Simulation summary

Crystal; Space group; System; Theory; Remark; Result; measured
SrPb3S4; Cmmm; -; HSE06 hybrid DFT; -; "theoretical width of the largest electronic gap close to E_F 1.273 eV; theoretical ε(lowest unoccupied) − ε(highest occupied) 1.273 eV"; -
MgMn2SnO6; R3; -; HISS; doubtful; theoretical width of the largest electronic gap close to E_F 1.784 eV; -
trigonal Ga6TeSe2S3; P3m1; substitutional Si on the Ga site (Si_{Ga}) (site 5 of 6), 16.7% Si-doped; SOGGA11; -; "theoretical width of the largest electronic gap close to E_F 0.742 eV; theoretical ε(lowest unoccupied) − ε(highest occupied) 0.000 eV"; -
WMo3S2Se6; Pm; Cr substituting for Mo (site 2 of 3), 1 in 6; r2SCAN+rVV10; -; "theoretical width of the largest electronic gap close to E_F 0.863 eV; theoretical ε(lowest unoccupied) − ε(highest occupied) 0.863 eV"; -
tetragonal BaZrO3; I4/mcm; substitutional Te on the Zr site (Te_{Zr}), 1-in-8 replacement; DFT (PBEsol); -; "theoretical width of the largest electronic gap close to E_F 1.609 eV; theoretical ε(lowest unoccupied) − ε(highest occupied) 1.609 eV"; undoped BaZrO3 (Pm-3m): band gap 4.93 eV (powder, diffuse reflectance)
Na3Ca3InP4; P63mc; -; optB88-vdW; -; "theoretical width of the largest electronic gap close to E_F 0.911 eV; theoretical ε(lowest unoccupied) − ε(highest occupied) 0.911 eV"; -
orthorhombic CsPdCl3; Ibam; substitutional Cu on the Pd site (Cu_{Pd}), 1-in-8 replacement; r2SCAN meta-GGA; doubtful; theoretical width of the largest electronic gap close to E_F 1.082 eV; -
chalcopyrite CuGaS2; -; substitutional Sn on the Ga site (Sn_{Ga}), 1-in-8 replacement; DD-RSH-CAM; doubtful; "theoretical width of the largest electronic gap close to E_F 0.901 eV; total magnetic moment per cell 0.500 Bohr magnetons; largest local spin magnetic moment μ_spin 0.114 Bohr magnetons"; undoped CuGaS2 (chalcopyrite, I-42d): band gap 2.4 eV (direct)
pyrite-type SiN2; -; substitutional Na on the Si site (Na_{Si}), 1-in-16 replacement; HSE06 hybrid DFT; -; "theoretical width of the largest electronic gap close to E_F 5.854 eV; theoretical ε(lowest unoccupied) − ε(highest occupied) 0.000 eV"; -
orthorhombic Ca3NbN3; Cmcm; -; r2SCAN meta-GGA; -; "theoretical width of the largest electronic gap close to E_F 0.894 eV; theoretical ε(lowest unoccupied) − ε(highest occupied) 0.894 eV"; -
GaAl3P2As2; Cmm2; neutral P-on-As antisite, 32-atom cell; DD-r2SCANH; -; "theoretical width of the largest electronic gap close to E_F 2.197 eV; theoretical ε(lowest unoccupied) − ε(highest occupied) 2.197 eV"; -
ZnTe; -; substitutional Cl on the Te site (Cl_{Te}), 12.5% Cl-doped; HSE06 hybrid DFT; -; "theoretical width of the largest electronic gap close to E_F 1.251 eV; theoretical ε(lowest unoccupied) − ε(highest occupied) 0.000 eV"; undoped ZnTe (F-43m): band gap 2.3 eV (bulk)
CuBiO2; Immm; -; r2SCAN meta-GGA; -; "theoretical width of the largest electronic gap close to E_F 0.853 eV; theoretical ε(lowest unoccupied) − ε(highest occupied) 0.853 eV"; -
Rb2AsP2; Fmmm; neutral P vacancy, 30-atom cell; HSE06 hybrid DFT; -; "theoretical width of the largest electronic gap close to E_F 0.607 eV; theoretical ε(lowest unoccupied) − ε(highest occupied) 0.607 eV; total magnetic moment per cell 1 Bohr magnetons; largest local spin magnetic moment μ_spin 0.163 Bohr magnetons"; -
rock-salt SrO; Fm-3m; -; DD-RSH-CAM; -; "theoretical width of the largest electronic gap close to E_F 6.171 eV; theoretical ε(lowest unoccupied) − ε(highest occupied) 6.171 eV"; band gap 6.0 eV
beta′-MoO3; -; substitutional Re on the Mo site (Re_{Mo}) (site 2 of 2), 1-in-8 replacement; DFT-LDA; -; "theoretical width of the largest electronic gap close to E_F 0.470 eV; theoretical ε(lowest unoccupied) − ε(highest occupied) 0.000 eV"; undoped MoO3 (orthorhombic alpha-MoO3, Pnma): band gap 3.2 eV